Calculated properties

With HSE06@PBE, we obtain for a sheet of MoTe4Br [P-1] (1 layer) a calculated bandgap of 1.59 eV. With PBE, we obtain for LiCrPBr [P3m1] a highest spin magnetic moment among all atomic sites of 3.407 μB. Calculations on a neutral molybdenum vacancy defect (Vac_Mo) in 2H-MoS2 (supercell of 24 atoms) with PBE+D3(BJ) (remark: doubtful: the moment doesn't fit the electron count, so bands are partly filled on this k-mesh) yield a net spin magnetic moment per cell of 1.835 μB and a highest spin magnetic moment among all atomic sites of 0.244 μB. Calculations on a neutral phosphorus vacancy defect (Vac_P) (next to 1 Al and 3 Ga) in AlGaP2 [R3m] (32-atom supercell, referenced to the pure elements) with PET-OMat-S+D3(BJ) (machine-learned potential) yield a defect formation energy of 3.36 eV. With optB88-vdW, we obtain for SnPbSSe(11-20) [R3m] (6.4 Å thick) an EA of 4.18 eV. Calculations on a niobium-on-molybdenum substitution (Nb_Mo) in MoTiS4 [P-6m2] (1 of 4 replaced) with PBE+D3(BJ) yield a mean density of states in a window of roughly ±0.4 eV centred on E_F of 0.396 states/eV per atom. Calculations on a neutral Al-on-As antisite (next to 3 Al and 1 Ga) in InGaAlAs3 [P3m1] (24-atom cell, from the pure elements) with PBE (remark: doubtful) yield a defect formation energy of 2.74 eV. Calculations on an isolated sheet of Re3Se4Cl [P-1] (layer count 2) with HSE06@PBE yield a calculated bandgap of 1.75 eV. As measured, bulk Re3Se4Cl (P-1) has an optical gap of 1.48 eV (indirect, exfoliated multilayer flakes). Calculations on Mo6W [C2/m] with PET-OMat-S (machine-learned potential) (remark: without LO-TO splitting) yield an ω_max(Γ) of 246 cm⁻¹. Calculations on 1T-PtSSe with r2SCAN (remark: doubtful: it includes the strain energy of another functional's geometry) yield a formation energy of -0.41 eV/atom. With PBE, we obtain for Al3In3P2As4 [C222] a formation energy of -0.37 eV/atom. With PBEsol, we obtain for bcc Fe a mean density of states in a window of roughly ±0.2 eV centred on E_F of 0.930 states/eV per atom, an average band velocity magnitude at E_F of 4.080 10⁵ m/s, a spin polarisation near the Fermi level of 47.75 % and a highest spin magnetic moment among all atomic sites of 2.192 μB. As measured, it has an ordered moment of 2.2 μB (for Fe, neutron scattering).